Calculated properties

Within r2SCAN meta-GGA, Cd_Ga (site 2 of 2) in Ga4InTe7 in Pmn21, no. 31 (1 in 8) is found to have a lattice parameter a of 17.43 Å, a length of lattice vector b of 7.005 Å, a lattice parameter c of 6.988 Å, a mean distance between the dopant and its 4 nearest neighbours of 2.850 Å and a change in average atomic volume of 2.043 %.

Ni_Ir in IrCr5 in P4/mmm, no. 123 (1 in 4) was studied in r2SCAN meta-GGA (remark: doubtful), where its lattice parameter a equals 2.973 Å, its lattice parameter c equals 8.918 Å, its mean distance between the dopant and its 14 nearest neighbours equals 2.743 Å and its change in average atomic volume equals -0.195 %.

Within r2SCAN meta-GGA, Hg_Au (next to 4 Ag and 8 Au) in Ag4Au5 in I4/mmm, no. 139 (1 in 15) is found to have a lattice parameter a of 8.737 Å, a lattice parameter c of 4.132 Å, a mean distance between the dopant and its 12 nearest neighbours of 2.939 Å and a change in average atomic volume of 0.894 %.

Pd_Co in Co6Ti2B in Fm-3m, no. 225 (1 in 24) was studied in r2SCAN meta-GGA (remark: doubtful), where its lattice parameter a equals 7.323 Å, its average nearest-neighbor distance at the doped site equals 2.033 Å and its change in average atomic volume equals 1.357 %.

In experiments on InN (F-43m), a = 4.98 Å (3C, 298 K). Within DFT (PBEsol), InN in F-43m, no. 216 is found to have a lattice parameter a of 4.987 Å.

Within DFT (PBEsol), GaCu2Ni3 in P-3m1, no. 164 is found to have a lattice parameter a of 3.971 Å and a lattice parameter c of 4.872 Å.

Vanadium incorporated on the germanium sublattice in half-Heusler PtTiGe in F-43m, no. 216 (12.5% V) was studied in r2SCAN meta-GGA, where its lattice parameter a equals 5.967 Å, its mean distance between the dopant and its 4 nearest neighbours equals 2.528 Å and its change in average atomic volume equals 0.863 %.

Within r2SCAN meta-GGA, Sc5C in R-3m, no. 166 is found to have a lattice parameter a of 3.311 Å, a lattice parameter c of 40.92 Å, a crystallographic density Dx of 3.037 g/cm3, an average distance from each atom to its closest neighbor of 2.774 Å and a min. internuclear distance of 2.273 Å.

Nb_Ti in anatase TiO2 in I41/amd, no. 141 (under -1% of biaxial strain in the (001) plane, 25% Nb) was studied in DFT (PBEsol), where its lattice parameter a equals 3.736 Å, its lattice parameter c equals 10.01 Å, its mean distance between the dopant and its 6 nearest neighbours equals 1.972 Å and its change in average atomic volume equals 2.959 %.

CsP2H3O6 in P-1, no. 2 was studied in HSE06 hybrid DFT, where its lattice parameter a equals 7.538 Å, its length of lattice vector b equals 7.646 Å and its lattice parameter c equals 7.985 Å.

Within r2SCAN meta-GGA, Pb3Mg2S5 in C2/m, no. 12 is found to have a lattice parameter a of 6.893 Å, a length of lattice vector b of 3.980 Å and a lattice parameter c of 16.89 Å.

Within rVV10, CrSCl in P3m1, no. 156 is found to have a lattice parameter a of 3.458 Å, a lattice parameter c of 5.748 Å, a crystallographic density Dx of 3.335 g/cm3, an average distance from each atom to its closest neighbor of 2.399 Å and a mean spacing of neighbouring layers of 5.748 Å.

In experiments on MgSrGe (Pnma), a = 7.8, b = 4.56, c = 8.55 Å (on the paper's own axes). MgSrGe in Pnma, no. 62 was studied in HSE06 hybrid DFT, where its lattice parameter a equals 7.847 Å, its length of lattice vector b equals 4.617 Å, its lattice parameter c equals 8.562 Å, its crystallographic density Dx equals 3.952 g/cm3, its average distance from each atom to its closest neighbor equals 2.960 Å and its min. internuclear distance equals 2.809 Å.

Measurements on AlMgB4 (P6/mmm) find a = 3.052, c = 6.711 Å (powder XRD). Within r2SCAN meta-GGA, AlMgB4 in P6/mmm, no. 191 is found to have a lattice parameter a of 3.030 Å and a lattice parameter c of 6.699 Å.

Within r2SCAN meta-GGA, Zn substituting for Ga in Ga2Te5 in I4/m (6.25% Zn) is found to have a lattice parameter a of 8.107 Å, a lattice parameter c of 6.934 Å, a mean distance between the dopant and its 4 nearest neighbours of 2.667 Å and a change in average atomic volume of -0.833 %.

Ti4TaV3Si8 in Pmm2 was studied in r2SCAN meta-GGA, where its lattice parameter a equals 3.469 Å, its length of lattice vector b equals 7.453 Å and its lattice parameter c equals 8.667 Å.

Al substituting for Co (site 6 of 8) in Ru2Co4Cu in P3m1 (12.5% Al) was studied in r2SCAN meta-GGA, where its lattice parameter a equals 2.611 Å, its mean distance between the dopant and its 12 nearest neighbours equals 2.569 Å and its change in average atomic volume equals 1.655 %.

V substituting for Ti in HfTiMn4 in F-43m (1 in 4) was studied in r2SCAN meta-GGA (remark: doubtful), where its lattice parameter a equals 6.911 Å, its mean distance between the dopant and its 16 nearest neighbours equals 2.902 Å and its change in average atomic volume equals 0.207 %.

Within r2SCAN meta-GGA, Ta substituting for Ga (site 2 of 2) in monoclinic Ga2S3 in Cc (1 in 12) is found to have a lattice parameter a of 11.34 Å, a length of lattice vector b of 6.511 Å, a lattice parameter c of 7.106 Å, a mean distance between the dopant and its 4 nearest neighbours of 2.372 Å and a change in average atomic volume of 2.110 %.

In experiments on Sr3Fe2O4Cl2 (I4/mmm), a = 4.01, c = 22.65 Å. Sr3Fe2O4Cl2 in I4/mmm was studied in r2SCAN meta-GGA, where its lattice parameter a equals 4.003 Å and its lattice parameter c equals 22.09 Å.

Ag_Rh in Rh2IrHf in P4/mmm, no. 123 (1 in 16) was studied in r2SCAN meta-GGA, where its lattice parameter a equals 3.923 Å, its lattice parameter c equals 3.951 Å, its mean distance between the dopant and its 12 nearest neighbours equals 2.811 Å and its change in average atomic volume equals 0.591 %.

Within r2SCAN meta-GGA, Nb_Cu in L12 Cu3Au (1 in 24) is found to have a lattice parameter a of 3.759 Å, a mean distance between the dopant and its 12 nearest neighbours of 2.697 Å and a change in average atomic volume of 1.770 %.

As measured, Sc2Se3 (Sc2S3 type, orthorhombic, Fddd) has a density of 4.55 g/cm³ (298 K). Within HSE06 hybrid DFT, Sc2Se3 in P21/m, no. 11 is found to have a lattice parameter a of 6.739 Å, a length of lattice vector b of 3.861 Å, a lattice parameter c of 9.755 Å, a crystallographic density Dx of 4.380 g/cm3, an average distance from each atom to its closest neighbor of 2.643 Å and a lattice angle β of the conventional cell of 102.5 deg.

Within r2SCAN meta-GGA, Ga2CoMn in P4/mmm, no. 123 (remark: doubtful) is found to have a lattice parameter a of 2.806 Å and a lattice parameter c of 6.499 Å.

ZrSnS2Se2 in Cc was studied in r2SCAN meta-GGA, where its lattice parameter a equals 10.59 Å, its length of lattice vector b equals 10.93 Å and its lattice parameter c equals 7.488 Å.

Within r2SCAN meta-GGA, K2PdTe2 in C2/m is found to have a lattice parameter a of 8.897 Å, a length of lattice vector b of 10.29 Å and a lattice parameter c of 4.018 Å.

Experiment gives AlSb (cubic, F-43m) a density of 4.26 g/cm³ (298 K). AlSb in P63/mmc, no. 194 was studied in r2SCAN meta-GGA, where its lattice parameter a equals 4.141 Å, its lattice parameter c equals 6.299 Å, its crystallographic density Dx equals 5.282 g/cm3, its average distance from each atom to its closest neighbor equals 2.863 Å and its average nearest-neighbor distance around Sb (CN = 6) equals 2.863 Å.

Within DFT (PBEsol), Pt_Au (5-fold site) in Ga4Au3IrLa2 in C222, no. 21 (1 in 9) is found to have a lattice parameter a of 6.146 Å, a length of lattice vector b of 6.106 Å, a lattice parameter c of 10.49 Å, a mean distance between the dopant and its 5 nearest neighbours of 2.515 Å and a change in average atomic volume of -0.570 %.

Within r2SCAN meta-GGA, Na substituting for Ca in orthorhombic CaVO3 in Pnma (1 in 8) is found to have a lattice parameter a of 5.301 Å, a length of lattice vector b of 7.504 Å, a lattice parameter c of 5.277 Å, a mean distance between the dopant and its 8 nearest neighbours of 2.535 Å and a change in average atomic volume of -0.669 %.

In_B in SrB2PtO6 in R-3, no. 148 (1 in 8) was studied in HSE06 hybrid DFT, where its lattice parameter a equals 4.918 Å, its lattice parameter c equals 16.98 Å, its mean distance between the dopant and its 3 nearest neighbours equals 2.022 Å and its change in average atomic volume equals 3.463 %.

Within r2SCAN meta-GGA, Zn_Ga in GaZr3N2 in P63/mmc, no. 194 (1 in 6) is found to have a lattice parameter a of 3.245 Å, a lattice parameter c of 19.38 Å, a mean distance between the dopant and its 12 nearest neighbours of 3.077 Å and a change in average atomic volume of 0.104 %.

Sb substituting for Sn (site 4 of 5) in Sn5Ge3O8 in Pmm2 (1 in 10) was studied in r2SCAN+rVV10, where its lattice parameter a equals 5.213 Å, its length of lattice vector b equals 5.228 Å, its lattice parameter c equals 9.095 Å, its mean distance between the dopant and its 4 nearest neighbours equals 2.094 Å and its change in average atomic volume equals -2.430 %.